Computed values

According to the Boltzmann equation for a metal (on r²SCAN's electron-phonon coupling, with PBEsol's spin-orbit correction), Hf4N [Pm-3m] has an electronic mean free path ℓ at T = 300 K from r²SCAN, with any spin–orbit coupling correction included of 3.7 nm, a phonon-limited electrical resistivity at 300 K (r2SCAN, including any spin-orbit correction) of 35.88 μΩ cm, a r2SCAN resistivity of a square wire of width 8 nm at 300 K, including any spin-orbit correction of 46.6 μΩ cm, an electron transport relaxation time τtr at 300 K (Drude model, r2SCAN, incl. any SOC correction) of 8.8 fs, a ρ_max/ρ_min over directions (r2SCAN, SOC-corrected where applicable) of 1.00 and a phonon-limited resistivity at 300 K along the most conductive direction (r2SCAN, with any spin-orbit correction) of 35.88 μΩ cm.

According to DFT (r2SCAN), scheelite-type LiMo2O8Y [I-4] has a D_calc of 4.73 g/cm^3, an E_hull (compound itself excluded from the hull) of 4 meV atom⁻¹ and a cohesive energy of 5.91 eV per atom. Experiment gives LiMo2O8Y (scheelite, I41/a) a density of 4.67 g/cm³ (single crystal).

According to r²SCAN+rVV10, tetragonal Ag2CaKTe4 [I4mm] has a B0 of 35 GPa.

At the r²SCAN+rVV10 level, the (110) surface of Ca4Al2Si2O11 [C2] shows a γ_surf of 1.61 J m-2.

At the DFT (r2SCAN) level, Y3RhO6 [R-3] shows a D_calc of 5.66 g/cm^3, an E_hull (compound itself excluded from the hull) of 32 meV atom⁻¹ and a cohesive energy of 6.61 eV per atom.

At the Boltzmann equation in r²SCAN level, cubic AcBi [Fm-3m] (temperature: 300) (remark: without scattering by electrons; metallic, and in good metals electrons carry most of the heat; the lattice part leaves out scattering by electrons, so may be too high) shows a lattice thermal conductivity (κxx + κyy + κzz)/3 at 300 K in r2SCAN of 11.7 W m⁻¹ K⁻¹ and a minimum over directions of the lattice thermal conductivity κl at 300 K from r2SCAN Boltzmann transport of 11.70 W m⁻¹ K⁻¹.

According to r²SCAN+U, hexagonal Ba2CrO6V [P63/mmc] has an atomic volume of 12.6 Å³/atom.

At the r²SCAN+rVV10 level, rhombohedral P3SY4 [R-3m] shows a B0 of 93 GPa.

At the hybrid DFT (HSE06) level, monoclinic CaSc2Te4 [C2/m] shows a calculated E_gap of 1.20 eV.

At the Boltzmann equation in the hybrid HSE06+D3 level, ilmenite-type LiAsO3 [R-3] (temperature: 300) shows an average lattice thermal conductivity at 300 K from the Boltzmann transport equation (HSE06) of 25.22 W m⁻¹ K⁻¹, a min. principal κL (300 K, BTE, HSE06) of 9.44 W m⁻¹ K⁻¹, an anisotropy factor κ_lat(max)/κ_lat(min) at T = 300 K from the BTE with the HSE06 hybrid functional of 3.51, an average fractional linewidth Γ/ω at T = 300 K from the HSE06 phonon BTE of 1.33 % and a coherence (tunnelling) conductivity normalised to total κL at 300 K (HSE06 + BTE) of 1.56 %.

At the Boltzmann equation in r²SCAN+rVV10 level, tetragonal CdMgS4Zn2 [I-4] (temperature: 300) shows an orientation-averaged phonon thermal conductivity at 300 K from r²SCAN Boltzmann transport calculations of 9.78 W m⁻¹ K⁻¹, a lowest directional κL at 300 K (r2SCAN+vdW) of 8.99 W m⁻¹ K⁻¹, a κL,max/κL,min at 300 K (r2SCAN, BTE) of 1.13, a mean relative spectral width of the phonon modes at 300 K from Boltzmann transport theory at the r²SCAN level of 1.45 % and a wave-like tunneling fraction of the lattice thermal conductivity at 300 K from the Boltzmann transport equation with r2SCAN of 1.10 %.

According to r²SCAN+U, layered LiCoO2 [R-3m] has a B0 of 164 GPa. When it is measured, the bulk modulus is 149 GPa.

According to DFT (r2SCAN), orthorhombic CuRb2Se4Ta [Fddd] has an atomic volume of 31.6 Å³/atom. Experimentally, it has a volume of 31.01 Å³/atom (diffraction).

At the r²SCAN+U level, rhombohedral CuFeO3 [R-3] (remark: without scattering by spins) shows an a-axis lattice thermal conductivity κ_lat at 300 K (r2SCAN+U, phonon BTE) of 14.62 W m⁻¹ K⁻¹, a lattice contribution to the thermal conductivity along b at 300 K (Peierls–Boltzmann equation, r2SCAN with a Hubbard U correction) of 14.62 W m⁻¹ K⁻¹, a c-axis lattice thermal conductivity at 300 K from the Boltzmann transport equation with r2SCAN+U of 16.37 W m⁻¹ K⁻¹, a lattice thermal conductivity along the most conductive direction at 300 K (BTE, r2SCAN+U) of 16.37 W m⁻¹ K⁻¹ and a r2SCAN+U BTE mean phonon thermal conductivity at 300 K neglecting phonon-isotope scattering of 15.30 W m⁻¹ K⁻¹.

At the DFT (r2SCAN) level, tetragonal La2SeSn [I41/amd] (remark: without scattering by electrons; metallic, and in good metals electrons carry most of the heat; the lattice part leaves out scattering by electrons, so may be too high) shows an a-axis lattice thermal conductivity at 300 K (r2SCAN, phonon BTE) of 10.72 W m⁻¹ K⁻¹, a b-axis lattice thermal conductivity at 300 K from the Boltzmann transport equation with r2SCAN of 10.72 W m⁻¹ K⁻¹, a lattice contribution to the c-axis thermal conductivity at 300 K from Boltzmann transport theory at the r2SCAN level of 8.33 W m⁻¹ K⁻¹, an isotope-pure κph at T = 300 K, averaged over directions (BTE, r2SCAN) of 10.15 W m⁻¹ K⁻¹ and a lattice thermal conductivity along the most conductive direction at 300 K (BTE, r2SCAN) of 10.72 W m⁻¹ K⁻¹.

At the DFT (r2SCAN) level, monoclinic N4Y5Zr [C2/m] shows a D_calc of 5.63 g/cm^3, an E_hull (compound itself excluded from the hull) of 87 meV atom⁻¹, a cohesive energy of 6.04 eV per atom and a total DOS at the Fermi energy of 0.32 per eV per atom.

According to DFT (r2SCAN), cubic O12Sr3Ta4 [Im-3m] has a lowest principal plasma energy of 3.80 eV, a second-largest principal plasma energy ħω_p as a fraction of the largest of 1, a solar absorption efficiency of a flat surface of 46 %, a visible light transmittance of a film 10 nm thick of 98 %, a plasmonic figure of merit −ε′/ε″ at 633 nm of 0.00 and a reflectivity at 633 nm of 28 %.

According to DFT (r2SCAN), the (111) surface of CoNbSn half-Heusler (spin polarisation off) (remark: may be polar) has a γ_surf of 2.17 J m-2.

At the Boltzmann equation in the hybrid HSE06 level, tetragonal AsIn2Sb [P-4m2] (temperature: 300) shows an average fractional linewidth Γ/ω at T = 300 K from the HSE06 phonon BTE of 1.00 % and a coherence (tunnelling) conductivity normalised to total κL at 300 K (HSE06 + BTE) of 0.00 %.

According to DFT (r2SCAN), tetragonal BaNb7O9 [P4/mmm] has a phonon-limited resistivity at 300 K along the most conductive direction (r2SCAN, with any spin-orbit correction) of 26.53 μΩ cm.

At the DFT (r2SCAN) level, the (10-12) surface of hexagonal Co3W [P-6m2] shows a γ_surf of 2.23 J m-2.

According to the bands' velocities (r²SCAN, with PBEsol's spin-orbit correction), tetragonal Cu2InLu2 [P4/mbm] has an unscreened plasma frequency ωp from the r²SCAN functional of 4.28 eV.

At the DFT (r2SCAN) level, AlB6Cr4 MAB phase shows a D_calc of 5.33 g/cm^3, an E_hull (compound itself excluded from the hull) of -1 meV atom⁻¹, a cohesive energy of 5.34 eV per atom and a total DOS at the Fermi energy of 0.27 per eV per atom.

At the DFT (r2SCAN) level, Dy2Sn2O7 [Fd-3m] shows a B0 of 190 GPa.